Calculated properties

We ran GGA-PBEsol on Al<sub>6</sub>Ba<sub>5</sub> [P-6m2, #187] and found that its bulk modulus is 30 GPa.
We ran optPBE-vdW on AlCuNiPt [Pmmm, #47] (remark: without LO-TO splitting) and found that its highest zone-center phonon frequency is 277 cm-1.
When SrGeZnSb<sub>2</sub> [Cmc2<sub>1</sub>, #36] is calculated with PET-MAD-S 1.6 (machine-learned potential), the volume is 27.4 Å³/atom.
We ran r²SCAN on AlKTe<sub>2</sub> [I4/mcm, #140] and found that its volume is 32.8 Å³/atom.
We ran GGA-PBEsol on CdZnLa<sub>4</sub>As<sub>8</sub> [I-42m, #121] (+1.5% uniaxial strain along [100], other dimensions held) and found that its density of states within about 0.4 eV of the Fermi level is 0.283 states/eV per atom, its energy relative to the unstrained cell is 2.443 meV/atom and its uniaxial stress, positive in tension is 2.234 GPa.
When Fe<sub>3</sub>TiHfSb<sub>2</sub> [Cm, #8] (Cm order) is calculated with GGA-PBEsol, the formation energy is -0.45 eV/atom.
We ran CAM-B3LYP on C<sub>3</sub>H<sub>12</sub>BN [R3m, #160] and found that its computed band gap is 11.20 eV.
We ran rSCAN on a free-standing 2D crystal of BiOI and found that its electron affinity is 4.77 eV.
We ran revM11 on CaPb<sub>2</sub>B<sub>6</sub>O<sub>12</sub> [R-3, #148] (-1.5% biaxial strain in the (0001) plane) and found that its computed smallest direct gap is 10.75 eV.
In the lab, Ga2Te5 (I4/m) shows a smallest direct gap of 1.36 eV (film, optical absorption corrected for scattering). When Ga<sub>2</sub>Te<sub>5</sub> [Cmc2<sub>1</sub>, #36] (-0.8% uniaxial strain along [100]) is calculated with evGW@r²SCAN, the computed band gap is 1.58 eV.
We ran BEEF-vdW on C<sub>4</sub>O<sub>2</sub>Se<sub>4</sub> [P2<sub>1</sub>/c, #14] (at 3 GPa) and found that its volume is 17.7 Å³/atom.
When Mg2PAs3 [Cmc21] is calculated with GAM, the lowest optical phonon at the zone centre (negative if imaginary) is 52.75 cm⁻¹.
When CoCdF<sub>5</sub> [Immm, #71] (spins alternating (110) planes) is calculated with GGA-PBEsol, the net magnetic moment is 0.00 μB/atom.
When Gd2Pd6In [P-3m1] is calculated with HSE (remark: without LO-TO splitting), the highest zone-center phonon frequency is 252 cm-1.
When Al<sub>4</sub>NiRu<sub>2</sub> [R-3m, #166] is calculated with GGA-PBEsol (remark: without LO-TO splitting), the highest zone-center phonon frequency is 367 cm-1.
We ran r²SCAN on Fe<sub>3</sub>Rh [Pmmn, #59] (remark: doubtful: it relaxed to a cell whose proportions differ from the given one's by over 8%; without LO-TO splitting) and found that its highest zone-center phonon frequency is 296 cm-1.
When MgY2 [I4/mmm] (+0.75% biaxial strain in the (100) plane) is calculated with r²SCAN, the volume is 29.9 Å³/atom.
We ran EV93 on Cu12Si5 [R32] and found that its density of states within about 0.4 eV of the Fermi level is 0.288 states/eV per atom.
When GeHfO<sub>3</sub> [R3m, #160] is calculated with r²SCAN, the bulk modulus is 134 GPa.
We ran GLLB-SC on Ga<sub>3</sub>Fe [P4<sub>2</sub>/mnm, #136] (+6.75% shear strain between [100] and [001]) and found that its hole mass (harmonic mean over directions) is 0.645 m_e.
When Sn<sub>4</sub>Ag<sub>2</sub>Pt [C2/m, #12] is calculated with vdW-DF-cx (remark: doubtful: it includes the strain energy of another functional's geometry), the formation energy is -0.21 eV/atom.
When Zn6Sn [R-3m] is calculated with MS0, the density of states within about 0.2 eV of the Fermi level is 0.283 states/eV per atom.
We ran HSE on Zn<sub>3</sub>Cd<sub>3</sub>S<sub>2</sub>Te<sub>4</sub> [P3m1, #156] and found that its formation energy is -0.61 eV/atom.
We ran HSE06+D3(BJ) on C<sub>10</sub>H<sub>4</sub>Br<sub>2</sub>N<sub>4</sub>S<sub>4</sub> [P2<sub>1</sub>/c, #14] (at 3 GPa) (remark: without LO-TO splitting) and found that its highest zone-center phonon frequency is 3289 cm-1.
When Al<sub>5</sub>PtCo<sub>2</sub>Ir<sub>2</sub> [C2/m, #12] is calculated with DFT-LDA, the density of states within about 0.2 eV of the Fermi level is 0.324 states/eV per atom.
We ran r²SCAN+D3(BJ) on SnTaHfTe<sub>6</sub> [P3m1, #156] (-1.5% uniaxial strain along [1-100]) and found that its density of states within about 0.2 eV of the Fermi level is 0.429 states/eV per atom, its energy relative to the unstrained cell is 1.410 meV/atom and its uniaxial stress, positive in tension is -1.043 GPa.
We ran GGA-PBEsol on MoNb<sub>2</sub>Al [Fm-3m, #225] and found that its density of states within about 0.2 eV of the Fermi level is 1.077 states/eV per atom, its mean Fermi velocity is 3.056 10⁵ m/s and its energy relative to the Immm structure is 61.54 meV/atom.
When C<sub>6</sub>F<sub>4</sub>BrNO [P2<sub>1</sub>, #4] is calculated with HSE06+D3(BJ) (remark: doubtful), the mean electron effective mass is 3.29 m_e.
We ran MS-B86bl on CuHf<sub>3</sub> [P4/mmm, #123] and found that its density of states within about 0.2 eV of the Fermi level is 0.833 states/eV per atom and its mean Fermi velocity is 2.890 10⁵ m/s.
In experiments on unstrained HgO (Pnma), the band gap is 2.21 eV (300 K). When orthorhombic HgO (-0.75% uniaxial strain along [100]) is calculated with PBEsol+D3(BJ) (remark: doubtful: it relaxed to a cell whose proportions differ from the given one's by over 8%), the computed band gap is 0.20 eV.
We ran HSE on CoMo<sub>2</sub> [I4/mcm, #140] and found that its volume is 13.6 Å³/atom.
We ran DFT-LDA on TaLaMg<sub>2</sub>O<sub>6</sub> [R-3, #148] and found that its computed band gap is 4.22 eV.